First-principles data

compound, symmetry, system, experimental value, functional, remark, result
AlZn₂Ni₃(101) slab, P4/mmm, 5.3 Å thick film, -, DFT-PBE, -, surface energy σ 1.78 J/m²
ordered Cd₀.₅Hg₀.₅Se(112̄0) slab, P3m1, 8.7 Å thick film, -, DFT-PBEsol, -, ionization potential (IP) 5.61 eV
rock-salt RbCl(001) slab, -, 9.8 Å thick film, -, DFT-HSE06, -, ionization potential (IP) 6.93 eV
Si₄GeC₃, P4̄3m, "point defect Va_{Si}×, 32 atoms per supercell", -, DFT-PBEsol, -, mean radial displacement of the defect's first coordination shell (positive outward) -0.424 Å; max. displacement of host atoms 1.741 Å
zinc-blende ZnSe(110) slab, -, 12.0 Å thick film, "surface energy 0.6 J/m² ((110) face, fracture energy, fracture experiments)", revPBE+D3(BJ), doubtful: it includes the strain energy of another functional's geometry, surface energy σ 0.67 J/m²
MgCd3Zn4O8, Cm, "Cu substituting for Zn (site 1 of 3), 25% Cu", -, DFT-PBEsol, -, length of lattice vector a 11.90 Å; b 6.656 Å; cell length c 5.300 Å; ⟨d⟩ from the doped site to its 4 NNs 1.989 Å; change in average atomic volume -0.979 %
BaSrBi6, P4/mmm, "Ca substituting for Ba, 1 in 4", -, DFT-PBE, -, DOS within ~0.4 eV of EF 0.523 states/eV per atom
Al₂Pd, -, "(111)-oriented film, thickness ≈ 14 Å, Cd substituted for the outermost Al", -, DFT-PBEsol, -, work function φ 3.87 eV
Cd₆SeS₂Te₃, P31m, -, -, PW91, doubtful: it includes the strain energy of another functional's geometry, ΔEf -0.51 eV atom⁻¹
CuLi₂O₂(010) slab, Immm, 3.6 Å thick film, -, DFT (LDA), doubtful: the gap is so narrow that the bands may be crossed or inverted, calculated band gap 0.03 eV
SnZrS₂Te₂, -, nanosheet, -, DFT-PBEsol, -, calculated band gap 0.00 eV
C11b MoSi₂, -, -, volume 13.42 Å³/atom (diffraction), SevenNet-0 (machine-learned potential), -, mean atomic volume 13.6 Å3/atom
SnF₂(001) slab, P4₁2₁2, 19.3 Å thick film, -, PBE0@PBE, -, calculated min. direct gap 5.511 eV
TlPd₅As, P4/mmm, "point defect Tl_{Pd}× (12-fold site), 28 atoms per supercell", -, DFT-PBE, -, DOS within ~0.4 eV of EF 0.304 states/eV per atom
LiFeP, P4/nmm, "(100) surface, 7.4 Å film", -, PET-OMat-S (machine-learned potential), -, surface energy σ 1.52 J/m²
SnPb₂GeCl₈, Pm, -, -, DFT-PBE, doubtful, cell length c 10.66 Å